Computed values

With r²SCAN, we obtain for AsOCl (P2<sub>1</sub>/c, #14) a theoretical E<sub>gap</sub> of 3.73 eV.
Calculations on gahnite (ZnAl<sub>2</sub>O<sub>4</sub>) with DD-r2SCANH with spin-orbit coupling yield a theoretical E<sub>gap</sub> of 7.75 eV.
Calculations on CsSb<sub>4</sub>O<sub>6</sub>Cl (P6/mmm, #191) with HSE yield a theoretical E<sub>gap</sub> of 3.83 eV.
With HSE, we obtain for TlCuO (I-4m2, #119) a theoretical E<sub>gap</sub> of 1.37 eV.
Calculations on Sr2BiGaO6 (P21/c) with r²SCAN yield a theoretical E<sub>gap</sub> of 1.22 eV.
Calculations on elpasolite Cs<sub>2</sub>NaYF<sub>6</sub> with r²SCAN yield a theoretical E<sub>gap</sub> of 8.10 eV.
Calculations on Na<sub>2</sub>CoIrS<sub>4</sub> (P-3m1, #164) with r2SCAN+rVV10 yield a theoretical E<sub>gap</sub> of 0.85 eV.
With HSE, we obtain for SrBi<sub>2</sub>O<sub>6</sub> (P-31m, #162) a theoretical E<sub>gap</sub> of 2.77 eV. In experiments on it, the optical gap is 2.0 eV (diffuse reflectance).
Calculations on HfBr2F2 (P4/mmm) with r2SCAN+rVV10 yield a theoretical E<sub>gap</sub> of 2.91 eV.
With HSE, we obtain for TlSbO<sub>3</sub> (R-3, #148) a theoretical E<sub>gap</sub> of 3.27 eV.
Calculations on Pt<sub>7</sub>AuO<sub>16</sub> (P-1, #2) with r²SCAN yield a theoretical E<sub>gap</sub> of 0.22 eV.
With r²SCAN, we obtain for PdCd (P4/mmm, #123) a theoretical E<sub>gap</sub> of 0.00 eV.
With HSE06+D3, we obtain for ordered ScOI<sub>0.5</sub>Cl<sub>0.5</sub> (Pmmn, #59) a theoretical E<sub>gap</sub> of 3.16 eV.
With r²SCAN, we obtain for K<sub>2</sub>BiF<sub>5</sub> (Cmcm, #63) a theoretical E<sub>gap</sub> of 5.50 eV.
Calculations on Pt2GaPb2 (P-3m1) with r²SCAN yield a theoretical E<sub>gap</sub> of 0.00 eV.
Calculations on Sr3Sc2O5Cl2 (I4/mmm) with DD-r2SCANH with spin-orbit coupling yield a theoretical E<sub>gap</sub> of 7.19 eV.
Calculations on BaIn<sub>2</sub>O<sub>4</sub> (Pnma, #62) with HSE yield a theoretical E<sub>gap</sub> of 3.42 eV. Experimentally, BaIn2O4 (monoclinic, P21/c) has a band gap of 2.8 eV (powder, diffuse reflectance).
With r²SCAN, we obtain for PbHfGeTe<sub>4</sub> (P2<sub>1</sub>/m, #11) a theoretical E<sub>gap</sub> of 0.11 eV.
With r²SCAN, we obtain for BaY<sub>2</sub>NiO<sub>5</sub> (Immm, #71) a theoretical E<sub>gap</sub> of 2.17 eV. In experiments on it, the band gap is 2.3 eV (photoemission and inverse photoemission).
Calculations on KGeIO<sub>6</sub> (P312, #149) with r²SCAN yield a theoretical E<sub>gap</sub> of 3.47 eV.
With HSE06+D3, we obtain for delafossite CuGaO<sub>2</sub> (R-3m, #166) a theoretical E<sub>gap</sub> of 2.56 eV. Experimentally, it has a band gap of 2.55 eV (powder, optical absorption).
With HSE, we obtain for ZnIn<sub>2</sub>S<sub>4</sub> (I-4, #82) a theoretical E<sub>gap</sub> of 2.66 eV. When ZnIn2S4 (phase not stated) is measured, the band gap is 2.2 eV.
Calculations on MgTiIr<sub>2</sub>Sb<sub>2</sub> (I-42d, #122) with r²SCAN yield a theoretical E<sub>gap</sub> of 0.00 eV.
Calculations on SnAs<sub>2</sub>O<sub>7</sub> (C2/c, #15) with r2SCAN+rVV10 yield a theoretical E<sub>gap</sub> of 3.47 eV.
With DD-r2SCANH with spin-orbit coupling, we obtain for RbAlMo2O8 (P-3m1) a theoretical E<sub>gap</sub> of 7.34 eV.
Calculations on Pb<sub>7</sub>CuI<sub>16</sub> (C2/m, #12) with rev-vdW-DF2 yield a theoretical E<sub>gap</sub> of 0.21 eV.
Calculations on InBr (Fm-3m, #225) with HSE yield a theoretical E<sub>gap</sub> of 1.77 eV. Experiment gives InBr (Cmcm) a band gap of 2.13 eV (single crystal, 2 K, wavelength-modulated absorption).
With r²SCAN, we obtain for EuScS<sub>2</sub> (R-3m, #166) a theoretical E<sub>gap</sub> of 0.00 eV.
Calculations on Cs<sub>2</sub>Ge<sub>2</sub>O<sub>3</sub> (I2<sub>1</sub>3, #199) with HSE yield a theoretical E<sub>gap</sub> of 2.44 eV.
Calculations on TlOCl (Pmmn, #59) with HSE yield a theoretical E<sub>gap</sub> of 1.86 eV.
Calculations on IrPd<sub>2</sub>Zn<sub>3</sub> (Cmmm, #65) with r²SCAN yield a theoretical E<sub>gap</sub> of 0.00 eV.
With r²SCAN, we obtain for ZnRh<sub>3</sub>Te<sub>6</sub> (P-31m, #162) a theoretical E<sub>gap</sub> of 0.00 eV.